TiTaGe2 (space group P4/mmm) was studied in PBE, where its average DOS within approximately ±0.2 eV of the Fermi level equals 0.583 states/eV per atom and its mean Fermi speed equals 4.110 10⁵ m/s.
Within GFN1-xTB (tight binding), BP (space group P-6m2) (remark: doubtful: it relaxed to a cell whose proportions differ from the given one's by over 8%) is found to have an average DOS within approximately ±0.2 eV of the Fermi level of 0.421 states/eV per atom, a mean Fermi speed of 10.13 10⁵ m/s and an E − EZB of 1162 meV/atom.
Within PBEsol, Ta2VTiC2 (space group P3m1) is found to have an average DOS within approximately ±0.2 eV of the Fermi level of 0.647 states/eV per atom, a Drude ħω_p (rms average over x, y and z) of 2.942 eV, an ωp (basal plane) of 3.083 eV, a product of resistivity and electron mean free path, averaged over directions of 14.24 10⁻¹⁶ Ω m², an ab-plane ρ × λ of 13.20 10⁻¹⁶ Ω m² and a ρλ product along [001] of 16.90 10⁻¹⁶ Ω m².
tetragonal Ir2CuAl (space group P4/mmm, No. 123) was studied in r2SCAN, where its average DOS within approximately ±0.2 eV of the Fermi level equals 0.905 states/eV per atom and its mean Fermi speed equals 3.190 10⁵ m/s.
Within r2SCAN, cubic NbW (space group Pm-3m, No. 221) is found to have an average DOS within approximately ±0.2 eV of the Fermi level of 0.608 states/eV per atom, a mean Fermi speed of 7.904 10⁵ m/s, a Drude ħω_p (rms average over x, y and z) of 8.249 eV and a product of resistivity and electron mean free path, averaged over directions of 6.819 10⁻¹⁶ Ω m².
CoAs (space group P63/mmc) was studied in WC+SOC, where its average DOS within approximately ±0.2 eV of the Fermi level equals 0.617 states/eV per atom and its mean Fermi speed equals 4.745 10⁵ m/s.
Nb2CN (space group P4/mmm) was studied in PBE, where its average DOS within approximately ±0.2 eV of the Fermi level equals 0.415 states/eV per atom and its mean Fermi speed equals 8.319 10⁵ m/s.
Within r2SCAN, rhombohedral TiCrC2 (space group R-3m, No. 166) is found to have an average DOS within approximately ±0.2 eV of the Fermi level of 0.470 states/eV per atom and a mean Fermi speed of 2.965 10⁵ m/s.
CrB-type calcium monosilicide was studied in LDA, where its average DOS within approximately ±0.2 eV of the Fermi level equals 0.466 states/eV per atom and its mean Fermi speed equals 3.693 10⁵ m/s.
Within LDA, epsilon-TiH2 (space group I4/mmm) is found to have an average DOS within approximately ±0.2 eV of the Fermi level of 0.402 states/eV per atom, a mean Fermi speed of 2.380 10⁵ m/s, a Drude ħω_p (rms average over x, y and z) of 3.208 eV, an ωp (basal plane) of 3.144 eV, a Drude plasma frequency for light polarized along c of 3.333 eV and a product of resistivity and electron mean free path, averaged over directions of 14.08 10⁻¹⁶ Ω m².
trigonal Cu2Al3 (space group P-3m1, No. 164) was studied in r2SCAN, where its average DOS within approximately ±0.2 eV of the Fermi level equals 0.207 states/eV per atom.
delta-AuSn was studied in PW91, where its average DOS within approximately ±0.2 eV of the Fermi level equals 0.341 states/eV per atom and its mean Fermi speed equals 11.43 10⁵ m/s.
Within r2SCAN, tetragonal ZrMoC (space group I41md, No. 109) is found to have an average DOS within approximately ±0.2 eV of the Fermi level of 0.525 states/eV per atom, a Drude ħω_p (rms average over x, y and z) of 2.611 eV, an ωp (basal plane) of 2.800 eV, a Drude plasma frequency for light polarized along c of 2.184 eV, a product of resistivity and electron mean free path, averaged over directions of 19.56 10⁻¹⁶ Ω m² and an ab-plane ρ × λ of 17.77 10⁻¹⁶ Ω m².
CaCuP (space group P63/mmc) was studied in PBE+D3(BJ) (remark: doubtful), where its average DOS within approximately ±0.2 eV of the Fermi level equals 0.101 states/eV per atom.
Within optB88-vdW, cubic TiAu2Al (space group Fm-3m, No. 225) (on the lattice of TiCu2Al) is found to have an average DOS within approximately ±0.2 eV of the Fermi level of 0.485 states/eV per atom and a mean Fermi speed of 5.052 10⁵ m/s.
Within PBEsol, hexagonal ZnPt (space group P-6m2, No. 187) (on the lattice of LiPt) is found to have an average DOS within approximately ±0.2 eV of the Fermi level of 0.504 states/eV per atom, a mean Fermi speed of 7.090 10⁵ m/s, a Drude ħω_p (rms average over x, y and z) of 8.083 eV, an ωp (basal plane) of 7.353 eV, a Drude plasma frequency for light polarized along c of 9.375 eV and a product of resistivity and electron mean free path, averaged over directions of 6.909 10⁻¹⁶ Ω m².
Within PBEsol, tetragonal iridium disulfide (IrS2) (space group P42/mnm, No. 136) is found to have an average DOS within approximately ±0.2 eV of the Fermi level of 0.913 states/eV per atom.
Within WC, NaAlSi (space group P4/nmm) is found to have an average DOS within approximately ±0.2 eV of the Fermi level of 0.142 states/eV per atom.
nickeline (nickel arsenide) (space group P63/mmc, No. 194) (-1% biaxial strain in the (0001) plane) was studied in LDA, where its average DOS within approximately ±0.2 eV of the Fermi level equals 0.516 states/eV per atom, its energy difference ΔE with respect to the unstrained lattice equals 2.195 meV/atom and its average of the two in-plane principal stresses (tension taken as positive) equals -2.636 GPa.
cubic Zr3NbN4 (space group Pm-3m, No. 221) (on the lattice of Ti3NbN4) was studied in PBEsol, where its average DOS within approximately ±0.2 eV of the Fermi level equals 0.319 states/eV per atom.
Within r2SCAN, Pd (space group Fm-3m) (+3.38% shear strain between [110] and [001]) is found to have an average DOS within approximately ±0.2 eV of the Fermi level of 2.005 states/eV per atom, a mean Fermi speed of 2.976 10⁵ m/s, a Drude ħω_p (rms average over x, y and z) of 7.369 eV, a product of resistivity and electron mean free path, averaged over directions of 4.441 10⁻¹⁶ Ω m², an energy difference ΔE with respect to the unstrained lattice of 3.089 meV/atom and a τ_shear of 2.132 GPa. When unstrained Pd (Fm-3m) is measured, the plasma energy is 6.5 eV (crystalline, Drude fit).
Within PBEsol, antifluorite magnesium stannide (space group Fm-3m, No. 225) (at 1.5 GPa) is found to have an average DOS within approximately ±0.2 eV of the Fermi level of 0.074 states/eV per atom, a G_VRH of 30.51 GPa, a VRH-averaged elastic modulus E of 76.17 GPa, a C11 of 84.94 GPa, a C12 of 33.12 GPa and a C44 of 34.04 GPa. As measured, Mg2Sn (Fm-3m) at ambient pressure has a shear modulus of 34.2 GPa (single crystal, isotropic average of measured single-crystal elastic constants), a C11 of 82 GPa, a C12 of 20.8 GPa and a C44 of 36.6 GPa (300 K).
face-centered cubic platinum (-1.6% uniaxial strain along [110]) was studied in r2SCAN, where its average DOS within approximately ±0.2 eV of the Fermi level equals 1.718 states/eV per atom, its mean Fermi speed equals 4.373 10⁵ m/s, its Drude ħω_p (rms average over x, y and z) equals 8.928 eV, its product of resistivity and electron mean free path, averaged over directions equals 3.631 10⁻¹⁶ Ω m², its energy difference ΔE with respect to the unstrained lattice equals 2.043 meV/atom and its uniaxial tensile stress (negative in compression) equals -3.043 GPa. When unstrained Pt (Fm-3m) is measured, the plasma energy is 5.15 eV (Drude fit by eye to infrared optical constants).
anti-CdI2-type tantalum hemicarbide (at 9 GPa) was studied in rSCAN, where its average DOS within approximately ±0.2 eV of the Fermi level equals 0.223 states/eV per atom.